compound  symmetry  case  experiment  functional  remark  calculated smallest direct gap [eV]
2H-SnS2  -  2D sheet, 5-layer slab  bulk SnS2 (P-3m1): smallest direct gap 2.88 eV (optical measurement)  r²SCAN+D3(BJ)  -  1.990
monoclinic SnZnO3  C2/m  -  SnZnO3 (R-3): band gap 3.7 eV (powder, optical absorption)  HSE06@PBE  -  2.447
trigonal GeSiCSn(11-20) surface  P3m1  thickness t = 7.4 Å  -  WC  -  0.261
monoclinic ZnMg2O3(010) surface  C2/m  thickness t = 13.6 Å  -  HSE06@PBE  -  3.220
InBi  F-43m  (110) surface, 4.8 Å film  -  GGA-PBEsol  -  1.065
monoclinic Ge2Sb2Te5(010) surface  Cm  thickness t = 12.2 Å  bulk Ge2Sb2Te5 (alloy, P-3m1): optical gap 0.5 eV (optical absorption edge)  HSE  -  0.822
GaAs  -  -  band gap 1.42 eV (300 K, bulk)  r²SCAN+D3(BJ)+SOC  -  0.439
rhombohedral B2NP  R3m  -  -  LAK  -  1.738
tetragonal Na4H3F(110) surface  P4/mmm  thickness t = 4.8 Å  -  HSE06@PBE  -  4.200
wurtzite ZnO  P63mc  (10-10) surface, 5.7 Å film  bulk ZnO (P63mc): band gap 3.4 eV  LDA  -  1.327
rhombohedral ordered InSe0.5S0.5  R3m  -  -  HSE06@PBE  -  1.042
LiNbO3-type TaLiO3(11-20) surface  -  thickness t = 5.1 Å  bulk TaLiO3 (R3c): smallest direct gap 4.9 eV (298 K)  HSE06@PBE  -  5.673
Pb3SSeTe  P3m1  (11-20) surface, 4.3 Å film  -  r²SCAN  -  1.878
monoclinic ordered Cd0.25Zn0.75O  Cm  -  Cd0.25Zn0.75O (alloy, P63mc): band gap 2.46 eV (film, near-band-edge luminescence)  HSE06@PBE  -  1.967
monoclinic AlGaInAs3(010) surface  Cm  thickness t = 8.2 Å  -  r²SCAN  -  1.572
trigonal ordered AlAs0.5Sb0.5(11-20) surface  P3m1  thickness t = 6.3 Å  -  HSEsol  -  1.531
zincblende AlP  -  -  smallest direct gap 3.62 eV (zincblende, 298 K)  PBE0@PBE  -  4.618
SiO2  Cc  (010) surface, 8.7 Å film  bulk SiO2 (P42/mnm): optical gap 8.75 eV (single crystal, 290 K, optical absorption threshold)  HSE06@PBE  -  3.656
monoclinic Al4GeO8(001) surface  C2/m  thickness t = 7.6 Å  -  GGA-PBEsol  -  1.861
chalcopyrite CdGeAs2(110) surface  -  thickness t = 4.2 Å  bulk CdGeAs2 (I-42d): band gap 0.53 eV (0 K)  HSEsol  -  1.531
monoclinic Bi3SbTe6  Cm  -  -  LDA  doubtful: the gap is so narrow that the bands may be crossed or inverted  0.086
InGaS2  R3m  -  -  HSE06@PBE  -  1.627
tetragonal ZrO2  -  -  ZrO2 (tetragonal, P42/nmc): smallest direct gap 5.87 eV (film, nanostructure, 5 nm layers in Al2O3 nanolaminate, Al2O3 absorption subtracted, optical transmission and reflection)  PBE0@PBE  -  6.869
WMoS4  Pm  sheet, 2 layers  bulk WMoS4 (alloy, P63/mmc): smallest direct gap 1.85 eV (photoluminescence)  HSE06@PBE  -  2.192